Computed values

With PET-OMAD-S (machine-learned potential), we obtain for ZrTa5C6 in P-3m1 a G_H of 162.0 GPa, a VRH-averaged elastic modulus E of 409.8 GPa, an elastic tensor component C11 of 496.4 GPa, an elastic tensor component C12 of 164.5 GPa, an elastic tensor component C13 of 211.9 GPa and an elastic tensor component C33 of 441.6 GPa. Calculations on SnSiO₃ in R3̄ with MACE-MPA-0 (machine-learned potential) yield a G_H of 30.11 GPa, a VRH-averaged elastic modulus E of 78.34 GPa, an elastic tensor component C11 of 213.5 GPa, an elastic tensor component C12 of 72.53 GPa, an elastic tensor component C13 of 17.98 GPa and an elastic tensor component C33 of 65.24 GPa. With MACE-MPA-0 (machine-learned potential), we obtain for gallium monoarsenide in Fm3̄m (at the lattice parameters of InAs) a G_H of 15.56 GPa, a VRH-averaged elastic modulus E of 37.61 GPa, an elastic tensor component C11 of 42.93 GPa, an elastic tensor component C12 of 10.83 GPa, an elastic tensor component C44 of 15.24 GPa and a Poisson's ratio from the Hill-averaged bulk and shear moduli of 0.209. As measured, unstrained GaAs (F-43m) has a shear modulus of 46.6 GPa, a Young's modulus of 119 GPa (single crystal) and a Poisson's ratio of 0.25. Calculations on Y₄PSe₃ in Pm3̄m with PET-MAD-S 1.6 (machine-learned potential) yield a G_H of 33.05 GPa, a VRH-averaged elastic modulus E of 86.35 GPa, an elastic tensor component C11 of 185.5 GPa, an elastic tensor component C12 of 18.65 GPa and an elastic tensor component C44 of 15.74 GPa. Calculations on ordered Sn₀.₁Si₀.₄Ge₀.₅ in I4̄m2 with GFN1-xTB (tight binding) yield a G_H of 33.86 GPa, a VRH-averaged elastic modulus E of 88.14 GPa, an elastic tensor component C11 of 126.6 GPa, an elastic tensor component C12 of 39.08 GPa and an elastic tensor component C13 of 57.08 GPa. With PET-OMat-S+D3(BJ) (machine-learned potential), we obtain for ordered Sn₀.₅Si₂.₅N₄ in Pm a G_H of 85.34 GPa, a VRH-averaged elastic modulus E of 219.2 GPa, a Poisson's ratio from the Hill-averaged bulk and shear moduli of 0.284, a hardness (Vickers, empirical estimate) of 12.89 GPa, a longitudinal sound speed in the polycrystalline material of 8.519 km s⁻¹ and an isotropic aggregate V_S of 4.678 km s⁻¹. With DFT (PBE), we obtain for ordered Mg₀.₅Zn₀.₅O in R3̄m a G_H of 74.73 GPa, a VRH-averaged elastic modulus E of 193.5 GPa and a ΔE (vs. Pmc21 phase) of 47.44 meV/atom. Calculations on AlCo3 in Pm-3m with MACE-MPA-0 (machine-learned potential) yield a G_H of 51.72 GPa, a VRH-averaged elastic modulus E of 140.3 GPa, an elastic tensor component C11 of 185.4 GPa, an elastic tensor component C12 of 151.8 GPa, an elastic tensor component C44 of 104.7 GPa and a Poisson's ratio from the Hill-averaged bulk and shear moduli of 0.356. Calculations on ordered Si₀.₅Ge₀.₅ in Cm with DFT (PBEsol) yield a G_H of 55.82 GPa and a VRH-averaged elastic modulus E of 136.4 GPa. With DFT (PBEsol), we obtain for MgHfTa2O8 in P2 (on the lattice of MgTiTa2O8) a G_H of 76.16 GPa, a VRH-averaged elastic modulus E of 203.4 GPa, a Poisson's ratio from the Hill-averaged bulk and shear moduli of 0.335, a longitudinal sound speed in the polycrystalline material of 5.921 km s⁻¹ and an isotropic aggregate V_S of 2.947 km s⁻¹. With MACE-MPA-0 (machine-learned potential), we obtain for VAlO3 in R32 a G_H of 82.00 GPa, a VRH-averaged elastic modulus E of 217.6 GPa, an elastic tensor component C11 of 341.0 GPa, an elastic tensor component C12 of 181.7 GPa, an elastic tensor component C13 of 139.8 GPa and an elastic tensor component C33 of 297.5 GPa. With SevenNet-l3i5 (machine-learned potential), we obtain for Hf2Ta3WC6 in C2 a G_H of 147.3 GPa and a VRH-averaged elastic modulus E of 376.8 GPa. With DFT (PBE), we obtain for scandium(III) nitride in P6₃mc (at the lattice parameters of InN) a G_H of 50.94 GPa, a VRH-averaged elastic modulus E of 126.8 GPa, an elastic tensor component C11 of 162.8 GPa, an elastic tensor component C12 of 60.36 GPa and an elastic tensor component C13 of 50.15 GPa. Calculations on In₄TeSeS₂ in P3m1 with PET-MAD-S 1.6+D3(BJ) (machine-learned potential) yield a G_H of 14.85 GPa, a VRH-averaged elastic modulus E of 38.13 GPa, an elastic tensor component C11 of 67.24 GPa, an elastic tensor component C12 of 24.37 GPa, an elastic tensor component C13 of 14.47 GPa and an elastic tensor component C33 of 37.86 GPa. Calculations on TiCoAl₂ in P3m1 with SevenNet-l3i5 (machine-learned potential) (remark: doubtful: it relaxed to a cell whose proportions differ from the given one's by over 8%) yield a G_H of 33.30 GPa, a VRH-averaged elastic modulus E of 91.63 GPa, an elastic tensor component C11 of 144.2 GPa, an elastic tensor component C12 of 107.8 GPa, an elastic tensor component C13 of 97.94 GPa and an elastic tensor component C33 of 230.8 GPa. With DFT (PBEsol), we obtain for WSeO₆ in P4mm a G_H of 67.34 GPa, a VRH-averaged elastic modulus E of 165.8 GPa, an elastic tensor component C11 of 320.9 GPa, an elastic tensor component C12 of 122.0 GPa, an elastic tensor component C13 of 71.47 GPa and an elastic tensor component C33 of 67.85 GPa. With GFN1-xTB (tight binding), we obtain for In₄GaBN₆ in Cm a G_H of 44.81 GPa, a VRH-averaged elastic modulus E of 117.4 GPa, a Poisson's ratio from the Hill-averaged bulk and shear moduli of 0.310, a longitudinal sound speed in the polycrystalline material of 5.151 km s⁻¹, an isotropic aggregate V_S of 2.704 km s⁻¹ and a Debye temperature (elastic) of 372.8 K. Calculations on Ge₇C in P4̄3m with GFN1-xTB (tight binding) yield a G_H of 36.43 GPa, a VRH-averaged elastic modulus E of 95.48 GPa, an elastic tensor component C11 of 125.3 GPa, an elastic tensor component C12 of 63.19 GPa and an elastic tensor component C44 of 40.51 GPa. With MACE-MPA-0 (machine-learned potential), we obtain for ordered PbS₀.₅Se₀.₅ in P2₁/m a G_H of 22.84 GPa and a VRH-averaged elastic modulus E of 58.82 GPa. With PET-OMat-S (machine-learned potential), we obtain for BaFe2SnO6 in P4/mmm a G_H of 51.92 GPa, a VRH-averaged elastic modulus E of 138.6 GPa, an elastic tensor component C11 of 170.8 GPa, an elastic tensor component C12 of 134.5 GPa, an elastic tensor component C13 of 103.9 GPa and an elastic tensor component C33 of 234.6 GPa. Calculations on Co₃Cu in C2/m with MACE-MPA-0 (machine-learned potential) yield a G_H of 88.25 GPa, a VRH-averaged elastic modulus E of 228.2 GPa, a Poisson's ratio from the Hill-averaged bulk and shear moduli of 0.293, a longitudinal sound speed in the polycrystalline material of 5.818 km s⁻¹, an isotropic aggregate V_S of 3.148 km s⁻¹ and a Debye temperature (elastic) of 467.4 K. With DFT (PBE), we obtain for Cu₂InAlO₄ in C2/m a G_H of 52.45 GPa, a VRH-averaged elastic modulus E of 139.8 GPa, a Poisson's ratio from the Hill-averaged bulk and shear moduli of 0.332, a longitudinal sound speed in the polycrystalline material of 6.086 km s⁻¹ and an isotropic aggregate V_S of 3.050 km s⁻¹. Calculations on GaSn₂N in P6₃/mmc with PET-OMAD-S (machine-learned potential) yield a G_H of 20.51 GPa, a VRH-averaged elastic modulus E of 55.27 GPa, an elastic tensor component C11 of 104.4 GPa, an elastic tensor component C12 of 49.74 GPa, an elastic tensor component C13 of 43.44 GPa and an elastic tensor component C33 of 72.62 GPa. With PET-OMat-S (machine-learned potential), we obtain for NiCuAl₂ in Imm2 a G_H of 74.33 GPa, a VRH-averaged elastic modulus E of 184.6 GPa, a Poisson's ratio from the Hill-averaged bulk and shear moduli of 0.242, a longitudinal sound speed in the polycrystalline material of 6.224 km s⁻¹, an isotropic aggregate V_S of 3.632 km s⁻¹ and a Debye temperature (elastic) of 510.3 K. Calculations on LiCNi₃ in Pm3̄m with PET-OMat-S (machine-learned potential) yield a G_H of 64.14 GPa, a VRH-averaged elastic modulus E of 170.9 GPa, an elastic tensor component C11 of 344.3 GPa, an elastic tensor component C12 of 83.01 GPa, an elastic tensor component C44 of 38.09 GPa and a Poisson's ratio from the Hill-averaged bulk and shear moduli of 0.333. Calculations on VNbC in P2/m with PET-OMat-S (machine-learned potential) yield a G_H of 94.51 GPa and a VRH-averaged elastic modulus E of 245.8 GPa. Calculations on SrSnTi2O6 in P4/mmm with DFT (PBEsol) yield a G_H of 104.2 GPa, a VRH-averaged elastic modulus E of 264.0 GPa, an elastic tensor component C11 of 333.7 GPa, an elastic tensor component C12 of 115.5 GPa and an elastic tensor component C13 of 116.2 GPa. With MACE-MPA-0 (machine-learned potential), we obtain for FePd4 in R-3m a G_H of 55.27 GPa, a VRH-averaged elastic modulus E of 147.9 GPa, an elastic tensor component C11 of 241.6 GPa, an elastic tensor component C12 of 114.3 GPa, an elastic tensor component C13 of 96.72 GPa and an elastic tensor component C33 of 275.4 GPa. With PET-OMat-S (machine-learned potential), we obtain for HgMnSSe in R3m a G_H of 7.55 GPa, a VRH-averaged elastic modulus E of 19.76 GPa, an elastic tensor component C11 of 61.75 GPa, an elastic tensor component C12 of 14.86 GPa, an elastic tensor component C13 of 6.57 GPa and an elastic tensor component C33 of 14.22 GPa. With DFT-LDA, we obtain for ScYN₂ in P4/mmm a G_H of 149.9 GPa, a VRH-averaged elastic modulus E of 359.7 GPa, an elastic tensor component C11 of 394.7 GPa, an elastic tensor component C12 of 106.9 GPa, an elastic tensor component C13 of 94.58 GPa and an elastic tensor component C33 of 413.1 GPa. With PET-OMat-S (machine-learned potential), we obtain for La₂RuAlO₆ in P4/mmm a G_H of 59.49 GPa, a VRH-averaged elastic modulus E of 161.2 GPa, an elastic tensor component C11 of 314.4 GPa, an elastic tensor component C12 of 157.8 GPa, an elastic tensor component C13 of 91.23 GPa and an elastic tensor component C33 of 361.0 GPa. Calculations on SiC in P3m1 with r2SCAN meta-GGA yield a G_H of 184.4 GPa, a VRH-averaged elastic modulus E of 430.4 GPa, an elastic tensor component C11 of 517.6 GPa, an elastic tensor component C12 of 96.96 GPa and an elastic tensor component C13 of 36.97 GPa. In the lab, SiC (6H, P63mc) shows a shear modulus of 194 GPa (ceramic, representative of fully dense polycrystal). In the lab, SiC (hexagonal, P63mc) shows a Young's modulus of 400 GPa.